Simulation summary

formula	symmetry	case	observed	functional	remark	result
Bi₂RuVO₆	P4/mmm, #123	under 4 GPa pressure	-	vdW-DF-C09	-	density of states within about 0.2 eV of the Fermi level 0.617 states/eV per atom; spin polarisation near the Fermi level 50.48 %; largest spin moment on one atom 0.875 μB
Ag₂Pb	Fm3̄m, #225	-	-	PET-OMat-S (machine-learned potential)	without LO-TO splitting	highest zone-center phonon frequency 111 cm-1
ZrNb₃Si₄	Pmm2, #25	-	-	PET-OMat-S (machine-learned potential)	-	formation energy -0.38 eV/atom
BaSrZrTiO6	F-43m	-2% biaxial strain in the (001) plane	-	GGA-PBE	-	volume 13.3 Å³/atom
CuZnH3	Pm-3m	-	-	GGA-PBEsol	-	volume 8.3 Å³/atom
B2 HfCo	Pm3̄m, #221	under 12 GPa pressure	-	GGA-PBEsol	not the ground state; doubtful	density of states within about 0.2 eV of the Fermi level 1.022 states/eV per atom; largest spin moment on one atom 0.000 μB; Drude plasma energy (mean over directions) 6.544 eV; resistivity times mean free path, ρλ (mean over directions) 5.689 10⁻¹⁶ Ω m²
ordered InTe₀.₅Se₀.₅	R3m, #160	-	-	PET-OMat-S+D3(BJ) (machine-learned potential)	without LO-TO splitting	highest zone-center phonon frequency 208 cm-1
baddeleyite-type NbNO	-	+3% (001) biaxial strain	NbNO (P21/c): band gap 2.1 eV (film)	HSE06@PBE	-	calculated band gap 2.93 eV
ordered Ga₀.₅Al₀.₅N	Cm, #8	ordered Cm structure with 50% unlike-atom pairs	-	SevenNet-l3i5 (machine-learned potential)	-	volume 11.2 Å³/atom
BaZrO3	P4mm	on the lattice of PbZrO3	unstrained BaZrO3 (cubic perovskite, Pm-3m): smallest direct gap 5.3 eV (Γ-Γ)	HSE06@PBE	-	calculated smallest direct gap 5.234 eV
In2Ga4Sb3As3	P3m1	-	-	PET-OMat-S (machine-learned potential)	-	formation energy -0.19 eV/atom
LaFeO₃ (lanthanum iron oxide)	P3m1, #156	-	LaFeO3 (Pnma): volume 12.14 Å³/atom (275 K, diffraction)	PET-OMat-S (machine-learned potential)	-	volume 14.2 Å³/atom